Simulation summary

Crystal; Space group; System; Functional; Remark; Result; observed
AgCuZnSnTe4; I-4; -; MACE-MPA-0 (machine-learned potential); -; "shear modulus (VRH average) 13.90 GPa; Young's modulus (Voigt–Reuss–Hill average) 37.36 GPa; C11 50.38 GPa; C12 35.09 GPa; C13 34.19 GPa; C33 51.68 GPa"; -
TiVC2; P-6m2; -; PET-OMAD-S (machine-learned potential); -; cell volume per atom 11.1 Å^3/atom; -
Ru4Zn2GaGe; P4/mmm; -; DFT (PBEsol); -; bulk elastic modulus 227 GPa; -
InAuNiSn; P3m1; -; PET-OMat-S (machine-learned potential); -; "shear modulus (VRH average) 28.72 GPa; Young's modulus (Voigt–Reuss–Hill average) 77.53 GPa; C11 111.7 GPa; C12 75.23 GPa; C13 58.85 GPa; C33 169.4 GPa"; -
wolframite-type scandium tantalate; -; uniaxial strain ∥ [100]: +1%; DFT (PBEsol); -; "E_strain 0.569 meV per atom; uniaxial stress (tension positive) 1.600 GPa"; -
Cu2TeI3Br3; P1; -; r²SCAN+D3(BJ); doubtful; electron effective mass m* 0.56 m_e; -
HfMoN2; Pnnm; -; r2SCAN meta-GGA; -; density of states within about 0.2 eV of the Fermi energy 0.431 states/eV per atom; -
Mg3Ni2Cu; Cmmm; -; r2SCAN meta-GGA; -; "crystallographic density Dx 4.956 g/cm3; mean distance to the closest neighbouring atom 2.623 angstrom; a 4.345 angstrom; unit-cell parameter b 13.04 angstrom; lattice parameter c 3.001 angstrom; mean distance between the nickel site and the 14 closest atoms 2.813 angstrom"; -
CuZn3; I4/mmm; -; r²SCAN+SOC; -; "density of states within about 0.2 eV of the Fermi energy 0.219 states/eV per atom; average band velocity magnitude at EF 11.70 10⁵ m/s"; -
ScSbO4; Cmmm; uniaxial strain ∥ [010]: -0.8%; DFT (PBEsol); without LO-TO splitting; top zone-centre optical mode 759 cm^-1; -
CuZnGa; P-62m; -; r2SCAN meta-GGA; -; "crystallographic density Dx 7.943 g/cm3; mean distance to the closest neighbouring atom 2.566 angstrom; a 7.121 angstrom; lattice parameter c 2.837 angstrom; mean distance between the copper site and the 11 closest atoms 2.642 angstrom"; -
In3AlPSb3; Amm2; -; HSE06 hybrid DFT; -; cell volume per atom 31.1 Å^3/atom; -
SrCaSc2Sb2O2; Pmm2; -; WC; -; enthalpy of formation -2.15 eV atom⁻¹; -
Mg6GaAl; P4/mmm; -; optB88-vdW; -; enthalpy of formation -0.06 eV atom⁻¹; -
MgZn2Te3; P-4m2; -; evGW0@PBEsol; -; calculated smallest direct gap 2.640 eV; -
silicon dioxide; P2_1/c; -; HSE06 hybrid DFT; -; calculated smallest direct gap 7.549 eV; SiO2 (P42/mnm): optical gap 8.75 eV (single crystal, 290 K, optical absorption threshold)